Zr3Ga2 (P4/mbm): calculated and measured properties

Lattice constant c
- expt.: 3.692 Å (diffraction)
- calculated, DFT-PBEsol: 3.648 Å
- calculated, DFT-PBE: 3.698 Å
- calculated, DFT-r2SCAN: 3.704 Å

Lattice constant a
- expt.: 7.349 Å (U3Si2 type)
- calculated, DFT-PBE: 7.364 Å
- calculated, DFT-r2SCAN: 7.333 Å
- calculated, DFT-PBEsol: 7.288 Å

Volume
- expt.: 19.94 Å³/atom (diffraction)
- calculated, DFT-r2SCAN: 19.99 Å³/atom
- calculated, MACE-MPA-0 (machine-learned potential): 20.18 Å³/atom
- calculated, HSE03: 19.93 Å³/atom
- calculated, DFT-HSE06: 19.89 Å³/atom
- calculated, DFT-PBEsol: 19.36 Å³/atom
- calculated, PET-OMat-S (machine-learned potential): 20.1 Å³/atom
- calculated, PET-MAD-S 1.6 (machine-learned potential): 19.99 Å³/atom
- calculated, PET-OMAD-S (machine-learned potential): 19.39 Å³/atom
- calculated, DFT (LDA): 18.82 Å³/atom
- calculated, DFT-PBE: 20.06 Å³/atom
- calculated, r2SCAN+SOC: 19.91 Å³/atom